ordered TiGe0.25Si0.75 [R3] | MACE-MPA-0 (machine-learned potential) | mean atomic volume: 15.3 Å³ per atom
rock-salt ZnTe [Fm-3m] | AM05 | mean atomic volume: 22.4 Å³ per atom; vs measured: ZnTe (F-43m): volume 28.22 Å³/atom (diffraction)
TiSiO4 [F-43m] | DFT (PBE) | mean atomic volume: 20.9 Å³ per atom
Sc2BiRuO6 [R3] | DFT (PBEsol) | mean atomic volume: 12.1 Å³ per atom
VTaSe4 [P-6m2], antiferromagnetic order between adjacent (0001) planes | PBE+D3(BJ) | mean atomic volume: 20.4 Å³ per atom
ordered GaTe0.5Se0.5 [P3m1] | MACE-MPA-0+D3(BJ) (machine-learned potential) | mean atomic volume: 26.9 Å³ per atom
Ba2SnZrO6 [P4/mmm] | rigid-ion Morse (force field) | mean atomic volume: 14.4 Å³ per atom
SrBi2O6 [P-31m], -1.5% axial strain in the [0001] direction | BLYP | mean atomic volume: 17.7 Å³ per atom; vs measured: unstrained SrBi2O6 (P-31m): volume 15.77 Å³/atom (diffraction)
Mo3Fe3Sn2 [Amm2], -2.4% axial strain in the [001] direction | DFT (PBEsol) | mean atomic volume: 15.0 Å³ per atom
CuGaS2 [P3m1], under biaxial strain of -4.5% in the (0001) plane | DFT (PBE) | mean atomic volume: 18.5 Å³ per atom; vs measured: unstrained CuGaS2 (I-42d): volume 18.75 Å³/atom (diffraction)
NiAl [P213] | MACE-MPA-0 (machine-learned potential) | mean atomic volume: 12.3 Å³ per atom; vs measured: NiAl (Pm-3m): volume 11.96 Å³/atom (diffraction)
CoNi3O4 [P2/m], +1.5% axial strain in the [100] direction | rigid-ion Morse (force field) | mean atomic volume: 9.3 Å³ per atom